How well do first-principles methods describe Gd2CN2O2 (P-3m1)?

Lattice constant c. Calculations give 8.167 Å with DFT-PBEsol. Measurements give 8.231 Å (powder X-ray diffraction).

Lattice constant a. Calculations give 3.754 Å with DFT-PBEsol. Measurements give 3.781 Å (powder X-ray diffraction).